DFT results

Formula, Space group, System, experimental value, Method, Result
Pb2MoO5, C2/m, "F substituting for O (site 3 of 4), 1 in 20", "undoped Pb2MoO5 (C2/m): band gap = 4.25 eV (single crystal, optical absorption edge)", PBE0-1/3, calculated widest gap near the Fermi level 3.724 eV; calculated gap between filled and empty levels 3.724 eV; net spin moment of the cell 1 μB
La6P5S, "C2/m, No. 12", "neutral v(P) center (site 2 of 3), supercell of 36 atoms", -, DFT-r2SCAN, mean outward shift of the defect site's first shell of neighbours 0.072 Å; largest shift of a host atom 0.077 Å